{"compound": "CdMg7Si4", "space_group": "P-43m", "method": "SCAN", "ΔE_mix vs. Fm-3m Mg2Si and Fm-3m Cd2Si [meV per atom]": -6.967}
{"compound": "rock salt PbSe", "space_group": "Fm-3m", "system": "Ca_{Pb} center, 1 in 16", "method": "optB88-vdW", "theoretical largest energy gap near the Fermi level [eV]": 0.418, "theoretical ε(lowest unoccupied) − ε(highest occupied) [eV]": 0.418, "lab value": "undoped PbSe (Fm-3m): band gap = 0.26 eV (295 K, optical absorption edge)"}